{"compound": "hexagonal NbWSe₄", "space_group": "P6̄m2", "method": "r2SCAN", "remark": "doubtful: it includes the strain energy of another functional's geometry", "ΔEf [eV atom⁻¹]": -0.8}
{"compound": "B1 NaI", "system": "under biaxial strain of -1.2% in the (001) plane", "method": "GLLB-SC", "calculated energy gap [eV]": 6.8, "experiment": "unstrained NaI (Fm-3m): band gap 5.9 eV (300 K, Tl-activated scintillator)"}
{"compound": "Ba10N5ClBr4", "space_group": "R-3m", "system": "+0.75% uniaxial strain along [11-20]", "method": "PBEsol", "calculated energy gap [eV]": 0.9}
{"compound": "CsW2O6", "space_group": "Fd-3m", "system": "-4.5% biaxial strain in the (001) plane", "method": "PW91", "mean density of states in a window of roughly ±0.4 eV centred on EF [states/eV per atom]": 0.479}
{"compound": "cubic MnPtAgPb", "space_group": "F4̄3m", "method": "PBEsol", "volume per atom [Å3/atom]": 18}
{"compound": "tetragonal Ca₂H₂ClBr", "space_group": "P4mm", "system": "under biaxial strain of -3% in the (001) plane, other dimensions fixed", "method": "optB88-vdW", "energy difference ΔE with respect to the unstrained lattice [meV per atom]": 12.48, "average in-plane normal stress (+ tensile, − compressive) [GPa]": -3.984}
{"compound": "SnGe2Te3", "space_group": "P4/mmm", "system": "at 4 GPa", "method": "r2SCAN", "calculated energy gap [eV]": 0.0}
{"compound": "monoclinic Mn₃FeF₈", "space_group": "P2/m", "method": "SevenNet-l3i5 (machine-learned potential)", "remark": "without LO-TO splitting", "highest-frequency Γ mode without LO–TO splitting [cm⁻¹]": 419}
{"compound": "rhombohedral YSc₂AlN₄", "space_group": "R3m", "method": "optB86b-vdW", "remark": "doubtful: the gap is so narrow that the bands may be inverted", "directionally averaged hole effective mass (harmonic mean) [mₑ]": 0.410}
{"compound": "tetragonal HfTiO₄", "space_group": "I4̄m2", "system": "under biaxial strain of +1.5% in the (110) plane", "method": "PBE", "calculated minimum vertical band gap [eV]": 2.408}
{"compound": "trigonal Ga₃N₂Sb", "space_group": "P3m1", "method": "PBE", "volume per atom [Å3/atom]": 17}
{"compound": "monoclinic Ga₄Te₂SeS", "space_group": "Cm", "method": "PBEsol", "directionally averaged hole effective mass (harmonic mean) [mₑ]": 0.236}
{"compound": "AlN", "system": "pressurized to 6 GPa", "method": "MEAM (force field)", "volume per atom [Å3/atom]": 10, "experiment": "AlN (P63mc) at ambient pressure: volume 10.43 Å³/atom (diffraction)"}
{"compound": "CuPt-ordered Ga2SbAs", "space_group": "R3m", "method": "PBE+D3(BJ)", "remark": "doubtful", "mean density of states in a window of roughly ±0.2 eV centred on EF [states/eV per atom]": 0.030}
{"compound": "rhombohedral CdZnSe₂", "space_group": "R3m", "method": "PBEsol", "volumetric mass density [g/cm3]": 5.553, "average nearest-neighbor distance [angstrom]": 2.488, "lattice constant a [angstrom]": 4.128, "unit cell dimension c [angstrom]": 20.41, "shortest interatomic distance involving Cd [angstrom]": 2.592}
{"compound": "MnFe2Ni3", "space_group": "C2/m", "method": "PBEsol", "smallest first-neighbour distance of nickel [angstrom]": 2.446, "maximum first-shell Ni–neighbour separation r_max [angstrom]": 2.487}